First-principles data

LAK run on trigonal vanadium platinum selenide (VPt₃Se₈) (space group P3̄m1, trigonal) finished: average DOS within approximately ±0.4 eV of the Fermi level = 0.347 states/eV per atom, spin polarisation near the Fermi level = 43.51 %, maximum spin magnetic moment on a single atom = 1.858 μ_B
MACE-MPA-0 (machine-learned potential) run on monoclinic tin silicide (SnSi₄) (space group Cm, monoclinic), ε_biax = +1% in the (010) plane, all other strains zero finished: strain energy per atom = 2.574 meV/atom, mean in-plane stress σ_∥ (positive = tensile) = 1.759 GPa
LAK run on monoclinic lead phosphide (PbP) (space group C2/m, monoclinic) finished: average DOS within approximately ±0.4 eV of the Fermi level = 0.364 states/eV per atom
PBE+D3(BJ) run on β-NaS (space group P63/mmc), -1% uniaxial strain along [0001] finished: theoretical electronic band gap = 1.30 eV
PET-OMAD-S (machine-learned potential) run on orthorhombic scandium aluminum nitride (Sc₃AlN₄) (space group Cmmm, orthorhombic), -0.8% equibiaxial strain in (001) finished: cell volume per atom = 10.4 Å^3/atom
DFT (PBEsol) run on orthorhombic tungsten molybdenum oxide (W₂MoO₉) (space group Cmmm, orthorhombic), +2% equibiaxial strain in (010) (remark: doubtful) finished: strain energy per atom = 16.88 meV/atom
PET-MAD-S 1.6 (machine-learned potential) run on trigonal TaSiC₂ (space group P3m1, trigonal) finished: cell volume per atom = 12.2 Å^3/atom
DFT (PBE) run on tetragonal cobalt palladium gallium nitride (Co₆PdGaN₂) (space group P4/mmm, tetragonal), strained +4.5% in shear between [110] and [001] finished: average DOS within approximately ±0.2 eV of the Fermi level = 1.062 states/eV per atom, spin polarisation near the Fermi level = -56.90 %, maximum spin magnetic moment on a single atom = 1.415 μ_B
GFN1-xTB (tight binding) run on R8 Si (space group R3̄, rhombohedral) finished: cell volume per atom = 19.9 Å^3/atom [experiment: Si (Fd-3m): volume = 20.02 Å³/atom (diffraction)]
DFT (PBE) run on trigonal S (space group P3₁21, trigonal) (remark: doubtful: it relaxed to a cell whose proportions differ from the given one's by over 8%) finished: orientationally averaged effective hole mass (harmonic average) = 1.652 mₑ
rev-vdW-DF2 run on Pb2InVO6 (space group Pmm2) finished: orientationally averaged effective hole mass (harmonic average) = 0.667 mₑ
PET-OMat-S (machine-learned potential) run on hexagonal BeSc₂P₂Se (space group P6̄m2, hexagonal) (remark: doubtful: the cell is unstable against strain in DFT) finished: elastic stiffness c11 = 84.72 GPa, elastic stiffness c12 = 40.60 GPa, elastic stiffness c13 = 46.66 GPa, elastic stiffness c33 = 160.2 GPa, elastic stiffness c44 = -9.28 GPa
DFT (PBEsol) run on trigonal tantalum hafnium molybdenum carbide (TaHfMoC₃) (space group P3m1, trigonal) finished: average DOS within approximately ±0.2 eV of the Fermi level = 0.394 states/eV per atom
MACE-MPA-0 (machine-learned potential) run on hexagonal tantalum tungsten sulfide (TaWS₄) (space group P6̄m2, hexagonal) (remark: doubtful: it includes the strain energy of another functional's geometry) finished: heat of formation = -0.90 eV atom⁻¹
HSE06@PBE run on trigonal lanthanum oxide (La₂O₃) (space group P3̄m1, trigonal), +2.4% equibiaxial strain in (101̄0) finished: theoretical minimum direct band gap = 5.786 eV [experiment: La2O3 (C-form, Ia-3): optical gap = 5.6 eV (film, onset of strong absorption, UV absorption edge)]
DFT (PBE) run on Al3As2Sb (space group P3m1) (remark: without LO-TO splitting) finished: maximum zone-center phonon frequency (no LO-TO splitting) = 359 cm^-1
rev-vdW-DF2 run on monoclinic AlB₄N₃Sb₂ (space group Cm, monoclinic) finished: heat of formation = 0.04 eV atom⁻¹
HSE06 hybrid DFT run on monoclinic hafnium titanium oxide (HfTi₃O₈) (space group P2/m, monoclinic), -1.5% equibiaxial strain in (001) finished: theoretical electronic band gap = 3.56 eV
DFT (PBE) run on orthorhombic manganese aluminum oxide (Mn₂AlO₄) (space group Imma, orthorhombic), +1% equibiaxial strain in (001) finished: cell parameter a = 6.132 Å, cell length b = 6.132 Å, c-axis length = 7.988 Å, density = 4.442 g/cm^3, nearest-neighbor distance averaged over all atoms = 1.868 Å, shortest Mn–X distance (X in the first shell) = 1.989 Å
RPBE run on c-ZrO₂ finished: theoretical electronic band gap = 3.36 eV [experiment: band gap = 5.8 eV (cubic fluorite, indirect)]
SevenNet-l3i5 (machine-learned potential) run on orthorhombic Mo-Cr compound MoCr₃ (space group Cmmm, orthorhombic), +3% [010] uniaxial strain finished: strain energy per atom = 6.225 meV/atom, σ_uniaxial (tensile > 0) = 5.362 GPa
EAM (force field) run on hcp Ag, hcp (A3) input geometry finished: ΔE (vs. P63/mmc phase) = 0.20 meV/atom
DFT (PBEsol) run on SiO2 (space group P1), +1% biaxial strain in the (001) plane finished: cell volume per atom = 17.5 Å^3/atom [experiment: unstrained SiO2 (P1): volume = 14.74 Å³/atom (diffraction)]
DFT (PBEsol) run on trigonal HfSiC₂ (space group P3m1, trigonal) (remark: doubtful) finished: mean clamped-ion dielectric constant = 11.70, mean long-wavelength refractive index = 3.421